Simulation summary

1. barium selenide (space group Fm-3m, #225), keeping the BaS lattice: DFT-LDA total (electronic + ionic) dielectric constant 12.3 [lab value: unstrained BaSe (Fm-3m): static permittivity 10.7]
2. nitratine (sodium nitrate) (space group R-3c, #167), +1.5% biaxial strain parallel to (0001): DFT (PBEsol) total (electronic + ionic) dielectric constant 5.5 [lab value: unstrained NaNO3 (R-3c): static permittivity 6.85 (at 166 kHz)]
3. ordered MgSe0.25Te0.75 (space group P-4m2, #115): DFT (PBEsol) total (electronic + ionic) dielectric constant 7.9
4. zinc selenide: DFT (PBEsol) (remark: doubtful) total (electronic + ionic) dielectric constant 10.3 [lab value: static permittivity 9.1 (clamped)]
5. Ba2S3 (space group I41md, #109), +4.5% [001] uniaxial strain: DFT (PBEsol) total (electronic + ionic) dielectric constant 15.2
6. lithium zinc thiophosphate (space group I-4, #82), under 1 GPa pressure: DFT (r2SCAN) total (electronic + ionic) dielectric constant 7.2
7. pyrochlore Lu2Zr2O7 (space group Fd-3m): DFT (PBEsol) total (electronic + ionic) dielectric constant 72.7
8. GeSiO4 (space group I-4): DFT (PBE) total (electronic + ionic) dielectric constant 4.6
9. ordered Ga0.5Al0.5P (space group P-4m2, #115), +2.4% biaxial strain parallel to (110): DFT (PBEsol) total (electronic + ionic) dielectric constant 11.9
10. ScInAl2N4 (space group P3m1), -2% biaxial strain in the (10-10) plane: DFT (PBEsol) total (electronic + ionic) dielectric constant 11.2
11. lead tetrafluoride (space group I4/mmm, #139), under 4 GPa pressure: PBE+D3(BJ) total (electronic + ionic) dielectric constant 13.0
12. Mg2ZnO3 (space group P-3m1, #164), +1.6% [0001] uniaxial strain: r2SCAN+D4 total (electronic + ionic) dielectric constant 13.9
13. YAl2N3 (space group P3m1, #156): DFT (PBE) total (electronic + ionic) dielectric constant 11.9
14. LiGaAsCl (space group I212121, #24), under 3 GPa pressure: DFT (PBE) (remark: doubtful) total (electronic + ionic) dielectric constant 13.0
15. WMoS4 (space group Pm): PBE+D3(BJ) total (electronic + ionic) dielectric constant 12.5
16. ZnAl6SiN8 (space group Pm), +1.5% biaxial strain in the (010) plane, other dimensions held: DFT (PBE) total (electronic + ionic) dielectric constant 9.6
17. InGa5P6 (space group Cm), +3% biaxial strain in the (001) plane: DFT (PBE) (remark: doubtful) total (electronic + ionic) dielectric constant 14.3
18. zinc-blende AlP (space group F-43m), -0.8% uniaxial strain along [110]: DFT (r2SCAN) total (electronic + ionic) dielectric constant 9.5 [lab value: unstrained AlP (F-43m): static permittivity 9.8 (300 K)]
19. SiGe2N4 (space group I-42d, #122): DFT (PBEsol) total (electronic + ionic) dielectric constant 11.1
20. ScH3O3 (space group P63, #173), keeping the YH3O3 lattice: DFT (PBEsol) total (electronic + ionic) dielectric constant 28.2
21. A-type lanthanum oxide, -4.5% biaxial strain parallel to (11-20): DFT (PBEsol) total (electronic + ionic) dielectric constant 24.3 [lab value: unstrained La2O3 (hexagonal, P-3m1): static permittivity 30]
22. In2AlP3 (space group P3m1, #156), +2% biaxial strain parallel to (11-20): DFT (PBE) (remark: doubtful) total (electronic + ionic) dielectric constant 13.7
23. ordered Mg0.25Cd0.25Zn0.5S (space group P3m1, #156): DFT (PBEsol) total (electronic + ionic) dielectric constant 8.7
24. Sr2ZrSnO6 (space group I4/m, #87), -1.6% [001] uniaxial strain: DFT (PBEsol) total (electronic + ionic) dielectric constant 27.3